Crystal	Space group	Case	expt.	Theory	Remark	Result
tetragonal CaMo2Ge2C	P4/mmm, tetragonal	point defect S_C, 1 in 4	-	r²SCAN	-	density of states within about 0.4 eV of the Fermi level 0.458 states/eV per atom
L12 Ni3Sn	Pm-3m, cubic	point defect Pb_Sn, 1 in 8	-	r²SCAN	-	lattice constant a 3.701 Å; mean distance from the doped site to its 12 nearest neighbours 2.648 Å; change in volume per atom 0.797 %
Ta2WMn	P4/mmm	(110) surface, 11.0 Å film	-	TASK	doubtful: a missing or small moment may come from starting with too little spin, or none	work function 4.44 eV
artroeite (H2PbAlO2F3)	-	point defect V_F^× (next to 1 Al), 36-atom cell, from the pure elements	-	SevenNet-l3i5 (machine-learned potential)	-	defect formation energy 5.16 eV
NiAs-type TiSe	-	-	-	HSE06	-	calculated band gap 0.00 eV
beta-SrHN(010) surface	-	7.8 Å film	-	HSE12	-	ionization potential 3.78 eV
FeIr4	C2/m	Cu substituting for Fe, 1 in 6	-	r²SCAN	-	substitution energy 0.64 eV
ZrNbCo4	F-43m	Sc substituting for Zr, 1 in 4	-	HSE06	-	density of states within about 0.4 eV of the Fermi level 0.557 states/eV per atom; spin polarisation near the Fermi level 33.85 %; net spin moment of the cell 21.31 μB; largest spin moment on one atom 1.885 μB
monoclinic CuGaSTe	Cc, monoclinic	-	-	r²SCAN	-	mean electron mass 0.12 electron masses
trigonal InGeGaTe3(11-20) surface	P3m1, trigonal	8.4 Å film	-	WC	-	work function 4.42 eV
monoclinic IrRhAl4	C2/m, monoclinic	-	-	MACE-MPA-0 (machine-learned potential)	-	volume 14.2 Å³ per atom
Sr2TiTaO6	Fm-3m	-	-	r²SCAN	-	lattice constant a 7.950 Å
Ni2SeS3	-	neutral S vacancy in a sheet, 36-atom cell, from the pure elements	-	HSE06	-	defect formation energy 0.80 eV
BaPtGaPbGe	Aem2	-	-	PBEsol	-	density of states within about 0.4 eV of the Fermi level 0.382 states/eV per atom; shear modulus (Hill average) 33.30 GPa; Young's modulus (Hill average) 85.86 GPa; highest zone-centre vibration of the computed cell 212.7 cm⁻¹; Poisson's ratio (Hill average) 0.289; longitudinal speed of sound in a polycrystal 3.429 km/s
hexagonal MgPt2Ga	P6_3/mmc, hexagonal	point defect Pt_i^×, 32-atom cell	-	OFR2	-	density of states within about 0.4 eV of the Fermi level 0.362 states/eV per atom
trigonal NbTi2Si2C5	P3m1, trigonal	point defect Ge_C (next to 3 Si and 1 Ti), 1 in 15	-	r²SCAN	-	substitution energy 1.60 eV
Si-III	-	point defect Ge_Si, 1 in 64	-	PBEsol	-	substitution energy 0.17 eV
monoclinic Y2Pt6Al	C2/m, monoclinic	-	-	r2SCAN+SOC	-	density of states within about 0.2 eV of the Fermi level 0.427 states/eV per atom
tetragonal Sr2SnO4	P4_2/ncm, tetragonal	-	Sr2SnO4 (Cmce): optical gap 4.6 eV (roughly, at an unstated temperature, by optical absorption)	B3PW91	-	calculated widest gap near the Fermi level 4.807 eV; calculated gap between filled and empty levels 4.807 eV
tetragonal Hf2RhZn	P4/mmm, tetragonal	-	-	PBEsol	-	elastic Debye temperature 252.6 K
tetragonal Ta5Sb4	I4/m, tetragonal	point defect V_Ta^× (13-fold site), 27-atom cell	-	r²SCAN	-	density of states within about 0.4 eV of the Fermi level 0.448 states/eV per atom
tetragonal TiCu3Zn4	P4/mmm, tetragonal	point defect Au_Cu (site 2 of 3), 1 in 12	-	r²SCAN	-	density of states within about 0.4 eV of the Fermi level 0.467 states/eV per atom
Ti6Bi2N	P-3m1	-	-	r²SCAN	-	lattice constant a 5.974 Å; lattice constant c 4.878 Å
Cd2SnO4	C2/m	(110) surface, 12.5 Å film	-	HISS+SOC	-	calculated smallest direct gap 3.122 eV
cubic MgLaCdIn	F-43m, cubic	-	-	HSE06	-	volume 26.3 Å³ per atom
BaSrTe2	P4/mmm	(110) surface, 6.8 Å film	-	MS0	-	surface energy 0.27 J/m²
CdIn2SnAs2P2	Fmm2	-	-	PBEsol	-	shear modulus (Hill average) 27.76 GPa; Young's modulus (Hill average) 72.15 GPa; highest zone-centre vibration of the computed cell 314.1 cm⁻¹; energy of mixing from CdIn2SnAs4 and CdIn2SnP4 in the I-42m structure 5.330 meV/atom; Poisson's ratio (Hill average) 0.299; longitudinal speed of sound in a polycrystal 4.302 km/s
Hf4NbCN4	R3m	neutral H interstitial, 30-atom cell	-	HSEsol	-	density of states within about 0.4 eV of the Fermi level 0.256 states/eV per atom
KLiZnTe2	C2/m	-	-	LDA	-	calculated band gap 1.43 eV
triclinic Hf2ZrS5Te	P1, triclinic	-	-	HSE06+D3	doubtful	mean electron mass 0.58 electron masses
Hf2Te	-	(100) slab, about 8 Å thick, with Ti for the outermost Hf	-	HSE06	-	calculated band gap 0.00 eV
IrCo2	P-6m2	(11-20) surface, 7.8 Å film	-	PBEsol	not the ground state	net moment 1.25 μB per atom